Computed values

DFT (PBEsol) gives Ba₃AlAs₃ in Cmce, orthorhombic a lattice constant a of 19.72 Å, a lattice constant b of 6.815 Å, a lattice constant c of 13.21 Å, a density of 4.966 g/cm³, a mean distance to the nearest neighbour of 2.835 Å and a shortest distance from Al to its first shell of neighbours of 2.504 Å. In the lab, Ba3AlAs3 (Cmce) shows a = 19.854, b = 6.864, c = 13.285 Å (200 K, diffraction, on the paper's own axes) and a density of 4.87 g/cm³ (orthorhombic, 200 K, from X-ray cell).